Task: estimate the DFT-PBEsol result for Sr₄RuSi (space group P4/nmm, #129) (remark: the magnetic order is undecided).
Answer: net magnetization 0.1 μB per atom

Task: estimate the DFT-r2SCAN result for MoIr (space group P-6m2).
Answer: theoretical density 16.23 g/cm3, ΔE vs. competing phases 144 meV/atom, atomization energy per atom 6.57 eV/atom and total DOS at the Fermi energy 0.74 per eV per atom

Task: estimate the r²SCAN+rVV10 result for the AcTa₂O₆ (102) surface (space group P4/mmm, #123).
Answer: surface energy γ 1.4 J m⁻²

Task: estimate the r²SCAN+U result for Ca2FeOsO6 (space group Cm).
Answer: atomic volume 11 Å3/atom

Task: estimate the DFT-r2SCAN result for WRe₈C (space group P3m1, #156).
Answer: formation energy per atom 0.0 eV/atom

Task: estimate the DFT-r2SCAN result for YBiGaSbO₇ (space group Ima2, #46).
Answer: net magnetization 0.0 μB per atom

Q: What does DFT-r2SCAN give for Zr2Se3 (space group R-3c)?
A: The rigidity modulus is 38 GPa and the Young's modulus E is 98 GPa.

Q: What does r²SCAN+rVV10 give for CdGe₂I₆ (space group R-3, #148)?
A: The m*e along the lightest axis is 0.47 m₀, the maximum directional electron effective mass is 4.44 m₀, the splitting between the lowest and next conduction bands at the conduction band minimum is 0.84 eV, the minimum energy separation to the next conduction band for states near the CBM is 0.66 eV, the abs(Ec↑ − Ec↓) is 0.00 eV and the hole effective mass in the lightest direction is 1.24 m₀.

Task: estimate the r²SCAN+rVV10 result for NdInO₃ (space group P6₃cm, #185).
Answer: atomic volume 15 Å3/atom

Task: estimate the r²SCAN+rVV10 result for Al2WSiON4 (space group P3m1).
Answer: theoretical density 6.04 g/cm3, ΔE vs. competing phases 96 meV/atom and atomization energy per atom 6.31 eV/atom

Q: What does HSE06 with spin-orbit coupling give for AgBiO₂ (space group Aem2, #39)?
A: The HSE06 lowest direct band gap minus fundamental band gap, both including spin–orbit coupling is 0.06 eV.

Task: estimate the DFT-r2SCAN result for Ti8C6N (space group Fm-3m).
Answer: phonon-limited resistivity at room temperature along the most conductive direction (r2SCAN) 28.39 uOhm cm, ρ_max/ρ_min over crystal directions in r2SCAN 1.00, electron-phonon resistivity at 77 K in the Ziman approximation 1.15 uOhm cm, phonon-limited (1/ρ)(dρ/dT) at room temperature from r2SCAN 0.527 % per K, Drude mean free time of electrons at room temperature from the r2SCAN functional 14.9 fs and unscreened plasma frequency ωp from the r²SCAN functional 3.40 eV

Task: estimate the DFT-r2SCAN result for the NaSr₂Ta₃O₉ (01-13) surface (space group P-3c1, #165).
Answer: surface energy γ 1.3 J m⁻²

Q: What does DFT-r2SCAN give for Nb2VGe2 (space group P4/mbm)?
A: The net magnetization is 0.2 μB per atom.

Task: estimate the DFT-HSE06 result for orthorhombic CuGeO₃ (remark: relaxed again to an a axis 10% longer than its try's, with a line 98% as strong at 768 cm⁻¹).
Answer: HSE06 frequency of the most intense IR mode 530 cm-1

Q: What does DFT-r2SCAN give for RaZrO3 (space group Pm-3m)?
A: The electronic contribution to the dielectric constant is 4.56, the min. optical phonon freq. (Γ point) is 120 cm-1, the wavenumber of the highest vibrational mode at the Brillouin zone center with TO–LO splitting is 648 cm-1 and the mean polar phonon frequency is 159 cm-1.

Q: What does DFT-r2SCAN give for SbP (space group Fm-3m, #225)?
A: The rms Fermi velocity is 8.87 10⁵ m/s, the a-axis plasma frequency is 5.69 eV, the plasma energy along the b direction is 5.69 eV and the plasma frequency along the c axis is 5.69 eV.

Task: estimate the r²SCAN+rVV10 result for BiSnTe (space group P-3m1, #164).
Answer: atomic volume 32 Å3/atom

Task: estimate the PBEsol+DMFT at 600 K with no U on the anions, paramagnetic, from the conductivity under 0.5 eV result for FeInO₃ (space group Pnma, #62) (double counting: following, bands: pbesol, kelvin: 600, wavelength: 633) (remark: as a metal, which may be false).
Answer: DMFT plasma frequency from the optical conductivity below 0.5 eV 0.40 eV

Task: estimate the DFT-r2SCAN result for Hf₃C₂N (space group P-3m1, #164).
Answer: formation energy per atom -1.4 eV/atom

When ZrSiO4 (I41/amd) is measured, the formation enthalpy is -2024 kJ/mol (298 K, NIST-JANAF thermochemical tables).
Q: What does PBE0 give for zircon (ZrSiO₄)?
A: The formation energy per atom is -3.3 eV/atom.

Q: What does DFT-HSE06 give for ZnGa₂SnP₄ (space group Pmn2₁, #31)?
A: The computed direct gap Eg^dir is 1.88 eV and the computed band gap with SOC is 1.78 eV.

When MgPdF6 (R-3) is measured, the volume is 12.06 Å³/atom (diffraction).
Q: What does DFT-r2SCAN give for MgPdF₆ (space group R-3, #148)?
A: The atomic volume is 12 Å3/atom.

Task: estimate the DFT-r2SCAN result for MgNi2Ge (space group Fm-3m).
Answer: bulk modulus B 144 GPa